DFT results

crystal & symmetry & system & method & remark & result & experiment \\
\hline
rhombohedral SbNi₂GaO₆ & R3 & - & HSE06 & - & mean atomic volume 10.3 A^3/atom & - \\
CO₂-III & - & -2.4% uniaxial deformation along [100] & HSE06+BSE & - & binding energy E_bind of the lowest momentum-direct exciton 4.893 eV; refractive index n at 589 nm with electron-hole interaction 1.506 & unstrained CO2 (solid, Pa-3): refractive index = 1.41 (at 589 nm) \\
triclinic SrSbVO₅ & P1̄ & biaxial ε_∥ = -3%, (100) plane & r2SCAN & - & mean atomic volume 15.1 A^3/atom & - \\
Dy2BiO2 & I4/mmm & at 10 GPa & HSE06 & - & theoretical band gap 0.00 eV & Dy2BiO2 (ThCr2Si2 type, I4/mmm) at ambient pressure: band gap = 0 eV (a metal, no gap) \\
trigonal Cu₂Al₃ & P3̄m1 & +1.6% uniaxial deformation along [11̄00] & MGGAC & - & DOS within ~0.2 eV of E_F 0.212 states/eV per atom & - \\
cubic BaSrCaRuO₆ & F4̄3m & - & OFR2 & not the ground state & formation energy -2.29 eV atom⁻¹ & - \\
cubic LiVRuSi & F4̄3m & - & SG4 & - & lowest zone-center optical phonon frequency (negative if imaginary) 253.3 cm⁻¹ & - \\
orthorhombic Hf₃Zr₂MnGaSb₂ & Amm2 & AFM stacking of FM (001) layers & r2SCAN & - & density 9.374 g/cm³; mean NN distance 2.809 Å & - \\
δ-GaSe & - & - & HSE06+D3 & - & lattice parameter along the a axis 3.760 Å; lattice parameter c 32.71 Å; density 4.932 g/cm³; mean NN distance 2.453 Å; minimum first-shell distance around Se 2.457 Å; longest Se–neighbour distance in the first coordination sphere 2.458 Å & a = 3.755, c = 31.99 Å (4-layer polytype, crystal structure determination); GaSe (hexagonal): density = 5.03 g/cm³ (300 K) \\
tetragonal ScN & P4₂/mnm & - & HSEsol & - & theoretical smallest direct gap 3.379 eV; direction-averaged hole mass m_h (harmonic mean) 1.838 mₑ & ScN (rock-salt, Fm-3m): smallest direct gap = 2.1 eV \\
Hf3NbCN2 & Imm2 & +1% uniaxial strain along [001] & PET-OMAD-S (machine-learned potential) & - & mean atomic volume 13.0 A^3/atom & - \\
rhombohedral Mg₂YAsO₆ & R3 & R3-type order, 100% pairs of dissimilar atoms & HSE06 & - & theoretical band gap 5.75 eV & - \\
tetragonal PbMoF₆ & I4/m & - & LDA & - & formation energy -2.58 eV atom⁻¹ & - \\
cubic La₂AgGa & Fm3̄m & - & PBEsol & - & DOS within ~0.2 eV of E_F 1.109 states/eV per atom; average v_F 2.864 10⁵ m/s; polycrystalline shear modulus in the Voigt-Reuss-Hill approximation 15.77 GPa; polycrystalline Young's modulus (Hill) 43.32 GPa; elastic modulus C11 66.15 GPa; elastic modulus C12 52.25 GPa & - \\
orthorhombic SrCuNiP₂ & F222 & ordered variant in F222 & optPBE-vdW & doubtful: it includes the strain energy of another functional's geometry & formation energy -0.67 eV atom⁻¹ & - \\
Mn2S3 & R-3c & at 3 GPa & HSE06 & - & theoretical band gap 0.00 eV & - \\
monoclinic RhCo₆ & C2/m & - & PET-OMat-S (machine-learned potential) & without LO-TO splitting & highest-frequency Γ mode without LO–TO splitting 255 cm⁻¹ & - \\
KAgO2 & C2/c & - & r2SCAN & - & mean atomic volume 19.7 A^3/atom & - \\
tetragonal WO₃ & P4/ncc & +2.4% uniaxial deformation along [100] & optB88-vdW & - & direction-averaged hole mass m_h (harmonic mean) 1.590 mₑ & - \\
monoclinic La₄NiPdSn₈ & Cm & - & MACE-MPA-0 (machine-learned potential) & - & lowest zone-center optical phonon frequency (negative if imaginary) 31.17 cm⁻¹ & - \\
rhombohedral CaPd₄O₈ & R3̄m & - & r2SCAN & doubtful: the average over energy may be far from the value at the Fermi level itself, and can even change the other way & DOS within ~0.4 eV of E_F 0.752 states/eV per atom & - \\
orthorhombic CdCu₂O₃ & Cmmm & - & HISS & - & DOS within ~0.2 eV of E_F 0.226 states/eV per atom & - \\
tetragonal Mg₂HgZnS₄ & I4̄2m & sheared by +0.75% between the [100] and [001] axes & r2SCANh & - & theoretical smallest direct gap 2.789 eV & - \\
orthorhombic Y₈C₂BiPb₃ & Amm2 & biaxial ε_∥ = +0.8%, (001) plane & PBEsol & - & DOS within ~0.4 eV of E_F 0.448 states/eV per atom; strain energy 1.651 meV/atom; half-trace of the in-plane stress tensor (compression negative) 1.281 GPa & - \\